DFT results

tetragonal Cu4Ru2NiAl9 [P4mm] / PBEsol (remark: without LO-TO splitting) / ω_max(Γ) 379 cm-1
monoclinic C9H14F6N2O4 [P21] / rVV10 / formation energy per atom -0.78 eV per atom
HgCd4Se5 [I-4] / PET-OMAD-S (machine-learned potential) / formation energy per atom -0.49 eV per atom
orthorhombic Zn2GaIn [Pmma], constrained to the Zn2GaAl lattice / HSE06 / density of electronic states g(E) within roughly 0.2 eV on either side of the Fermi level 0.264 states/eV per atom
cubic TiPdNiGa [F-43m] / vdW-DF3-opt1 / incompressibility 178 GPa
La3Cu4Al4 [I-43m] / r²SCAN / calculated bandgap 0.00 eV
monoclinic Li2Ge2Se3 [C2/m] / PBEsol / isotropic shear modulus μ (Hill approximation) 16.65 GPa / VRH Young's modulus 41.17 GPa / Voigt-Reuss-Hill Poisson ratio ν_VRH 0.236 / polycrystalline P-wave velocity 3.453 km/s / transverse sound velocity v_t of the polycrystalline aggregate 2.029 km/s
monoclinic C12H8AuN5O3 [C2] / r2SCAN+D3(BJ) (remark: doubtful) / hole effective mass m_h* harmonically averaged over directions 2.257 m0
tetragonal BaMgBi2 [I4/mmm] / PBEsol / atomic volume 33.1 A^3/atom
TiWAl6 [C2/m], -0.5% uniaxial strain along [100] / EAM (force field) (remark: doubtful: it relaxed to a cell whose proportions differ from the given one's by over 8%) / atomic volume 16.8 A^3/atom
rhombohedral TiV2C2 [R-3m] / BEEF-vdW / density of electronic states g(E) within roughly 0.2 eV on either side of the Fermi level 0.374 states/eV per atom
orthorhombic La2Ni2Au [Cmmm], (001) biaxial strain, ε = -0.8% / MACE-MPA-0 (machine-learned potential) / energy difference ΔE with respect to the unstrained lattice 0.876 meV atom⁻¹ / mean in-plane stress (negative in compression) -0.811 GPa
tetragonal CBrN [I4mm], external pressure of 4 GPa / rVV10 / calculated bandgap 3.61 eV
V7Co [I4/mmm] / r²SCAN / C33 323.4 GPa / C44 45.44 GPa / Voigt-Reuss-Hill Poisson ratio ν_VRH 0.364 / polycrystalline P-wave velocity 6.527 km/s / transverse sound velocity v_t of the polycrystalline aggregate 3.017 km/s / Θ_D (elastic) 433.7 K
SiH3F [P21/c], +2.25% shear strain between [001] and [010] / r2SCAN+D4 (remark: doubtful: the differences between the cells may be largely numerical noise or rounding) / calculated bandgap 6.62 eV
CaCuO2 [Pmmn] / r²SCAN / formation energy per atom -1.91 eV per atom
hcp Co [P63/mmc], -0.8% uniaxial strain along [1-100] / HSE06 / density of electronic states g(E) within roughly 0.2 eV on either side of the Fermi level 0.503 states/eV per atom / spin polarisation near the Fermi level -62.31 % / maximum local spin moment 2.045 μB; vs measured: unstrained Co (P63/mmc): ordered moment = 1.71 μB (powder, for Co)
tetragonal V5Mo3 [P4/mmm], uniaxial strain ∥ [001]: +1.2% / r²SCAN / atomic volume 14.1 A^3/atom
cubic LuB12 [Fm-3m] / HSE06 / calculated bandgap 0.00 eV; vs measured: band gap = 0 eV (a metal, no gap)
inverse trirutile WV2O6, uniaxial strain ∥ [100]: -1.5% / HSE06 / magnetization M 0.44 μB per atom
trigonal Ga3Al2SbN3As3 [P31m] / MACE-MPA-0 (machine-learned potential) / formation energy per atom -0.15 eV per atom
tetragonal La2CrCo3P4 [P-4m2] / PBEsol (remark: doubtful) / density of electronic states g(E) within roughly 0.2 eV on either side of the Fermi level 0.460 states/eV per atom
tetragonal Sc5AgSe8 [I-4] / HSE06 / atomic volume 23.6 A^3/atom
tetragonal Na2MgH4 [I4/mmm] / PBEsol (remark: doubtful) / hole effective mass m_h* harmonically averaged over directions 0.964 m0
hexagonal UAs [P63/mmc] / MACE-MPA-0 (machine-learned potential) / isotropic shear modulus μ (Hill approximation) 11.93 GPa / VRH Young's modulus 33.82 GPa / relative energy vs. the Pm-3m polymorph 297.9 meV atom⁻¹ / Voigt-Reuss-Hill Poisson ratio ν_VRH 0.417
hexagonal CaRh3Ge2 [P6/mmm], uniaxial strain ∥ [0001]: -2% / HISS / atomic volume 16.8 A^3/atom
tetragonal MnPd2Pt9 [P4/mmm] / HSE06 (remark: doubtful) / atomic volume 15.1 A^3/atom
orthorhombic Cd3MgS2Te2 [Pmm2], (100) biaxial strain, ε = +0.8% / DD-RSH-CAM / calculated bandgap 1.89 eV
rhombohedral PbHg3S3Te [R3m] / r²SCAN / atomic volume 30.1 A^3/atom
orthorhombic Co2B [Fddd], non-spin-polarized / PBEsol / density of electronic states g(E) within roughly 0.4 eV on either side of the Fermi level 1.480 states/eV per atom / E − E(FM start) 59.56 meV per Co atom
tetragonal W2FePt9 [P4/mmm] / r2SCAN+rVV10 / magnetization M 0.17 μB per atom
hexagonal UPdSn [P6/mmm] / LDA+SOC (remark: doubtful: it includes the strain energy of another functional's geometry) / relative energy vs. the P63/mmc polymorph 141.7 meV atom⁻¹